crystal & symmetry & case & method & result & lab value \\
\hline
rhombohedral Mg$_{4}$Pt$_{2}$AgAu & R$\bar{3}$m, #166 & - & r2SCAN & shear modulus μ 34.2 GPa; Young's modulus 92.5 GPa; Poisson ratio (ν) 0.35; density 9.97 g/cm^3; inverse volume compressibility 106 GPa; A^U 4.5 & - \\
monoclinic RbLiOs$_{2}$O$_{8}$ & C2/m, #12 & Os-189 Moessbauer spectrometry & r2SCAN & isomer shift δ at the Os site referred to the iridium-189 source -2.73 mm/s & - \\
Ba2SnN2 & Cmce & - & r2SCAN & interband contribution to ε$_{2}$ at 0.5 eV 10; interband contribution to ε$_{2}$ at 0.75 eV 2.0; interband contribution to ε$_{2}$ at 1 eV 1.3; interband contribution to ε$_{2}$ at 1.25 eV 1.6; interband contribution to ε$_{2}$ at 1.5 eV 1.8; interband contribution to ε$_{2}$ at 2 eV 3.3 & - \\
tetragonal La$_{2}$Ir$_{4}$SbAs$_{3}$ & P$\bar{4}$m2, #115 & - & r2SCAN & real permittivity ε′ at 633 nm 4.1; imaginary part of the dielectric constant at a wavelength of 633 nm 18 & - \\
triclinic perovskite bismuth nickelate & - & - & HSE06 & calculated smallest valence-to-conduction band separation at the same k-point 1.83 eV; calculated E$_{gap}$ with SO coupling 1.53 eV & band gap = 1.1 eV (triclinic distorted perovskite, powder, soft X-ray emission and absorption) \\
monoclinic CuMg(SeO$_{4}$)$_{2}$ & P2$_{1}$/c, #14 & - & r2SCAN+U & largest on-site spin moment (sphere-integrated) 0.74 μB; avg. spin splitting (VBM − 1 eV to VBM) 0.018 eV; mean spin splitting ⟨ΔE$_{s}$⟩ of the empty bands (lowest 1 eV) 0.003 eV; energy difference E$_{non}$-AM − E$_{AM}$ between the most stable non-altermagnetic and altermagnetic orders 0.0 meV per magnetic atom & - \\
olivine-type Yb$_{2}$ZnS$_{4}$ & - & - & r2SCAN & Bader volume averaged over Yb sites 14.6 Å^3; Bader volume averaged over Zn sites 13.2 Å^3; Bader volume averaged over S sites 30.0 Å^3 & - \\
monoclinic CrPd$_{6}$Au$_{5}$ & P2/m, #10 & - & r2SCAN & C44 41.9 GPa; C55 28.7 GPa; C66 50.6 GPa; C15 -21.2 GPa; C25 18.4 GPa; C35 6.2 GPa & - \\